First-principles data

scattering in proportion to the density of states in r2SCAN with spin-orbit coupling gives NiHf2S4 [Cm] (temperature: 600) a Seebeck coefficient without doping at 600 K, with scattering in proportion to the density of states of 182 μV/K.
r2SCAN+rVV10 predicts that Cd5SbTe4 [I-4m2] has a calculated band gap of 0.00 eV.
r2SCAN+rVV10 predicts that potassium disilicate (K2Si2O5) [P6_3] has a volume of 16.6 Å³/atom. In the lab, K2Si2O5 (Cc) shows a volume of 15.15 Å³/atom (150 K, diffraction).
r²SCAN gives KNb5O13 [Pbcm] a net moment of 0.00 μB/atom.
r²SCAN predicts that HZO (HfZrO4) [P2_1/c] has a calculated Kane energy of the transition across the least direct gap of 0.00 eV.
PBEsol gives strontium subnitride (Sr2N) [P-3m1] a volume of 28.6 Å³/atom.
r²SCAN gives rhenium dioxide (ReO2) [C2/c] a density of 11.00 g/cm³, an energy above competing phases of 200 meV/atom and a cohesive energy of 5.85 eV/atom. As measured, ReO2 (orthorhombic, Pbcn) has a density of 11.4 g/cm³ (298 K).
r²SCAN gives B1 lithium chloride an energy of formation of -2.07 eV/atom. When it is measured, the formation enthalpy is -408.5 kJ/mol (compiled standard enthalpy).